DFT results

[PET-OMAD-S (machine-learned potential)] Hf₃SiO₈ [P4̄3m]: longitudinal sound velocity v_l (polycrystalline) = 6.399 km/s, speed of sound (shear waves, polycrystal) = 3.328 km/s, Θ_D (elastic) = 510.4 K
[AM05] YLuTa₂O₈ [C2]: calculated band-gap energy = 4.03 eV
[EAM (force field)] Ta2W2Cu [C2/m]: isotropic shear modulus μ (Hill approximation) = 84.89 GPa, E_VRH = 221.3 GPa, ν_VRH = 0.303, longitudinal sound velocity v_l (polycrystalline) = 4.282 km/s, speed of sound (shear waves, polycrystal) = 2.274 km/s, Θ_D (elastic) = 300.0 K
[PET-OMAD-S (machine-learned potential)] rock-salt ZnO: ν_VRH = 0.318, longitudinal sound velocity v_l (polycrystalline) = 6.195 km/s, speed of sound (shear waves, polycrystal) = 3.202 km/s, Θ_D (elastic) = 500.2 K [measured: ZnO (P63mc): Poisson's ratio = 0.345 (isotropic average of measured elastic constants), transverse speed of sound = 2.84 km/s (293 K); ZnO (hexagonal, point group 6mm, P63mc): longitudinal speed of sound = 6400 m/s, or 6.4 km/s (single crystal, extensional mode); ZnO (wurtzite, P63mc): Debye temperature = 416 K (extrapolated to 0 K)]
[r²SCAN] Co₄HfNbSi₄ [Cmmm]: E_form = -0.60 eV atom⁻¹
[optB88-vdW] CaMg₅As₄ [P3̄m1]: bulk modulus K = 52 GPa
[HSEsol] NiSnF₆ [R3̄], at 5 GPa (remark: without LO-TO splitting): top zone-centre optical mode = 648 cm-1
[PBEsol] ScInW₂N₆ [Pm], -2% equibiaxial strain in (100): atomic volume = 13.8 Å³ per atom
[B3LYP+SOC] BaAl₂O₄ [P6₃22]: atomic volume = 15.3 Å³ per atom [measured: volume = 14.82 Å³/atom (diffraction)]
[MS-PBEl] D019 Ti₃In [P6₃/mmc]: density of states within about 0.4 eV of the Fermi energy = 1.187 states/eV per atom
[SOGGA11] Pd₆In₃Hf₂Ga [Cmmm]: E_form = -0.65 eV atom⁻¹
[MACE-MPA-0 (machine-learned potential)] Pb₄Cd₂S₃Se₃ [C2/m]: atomic volume = 26.5 Å³ per atom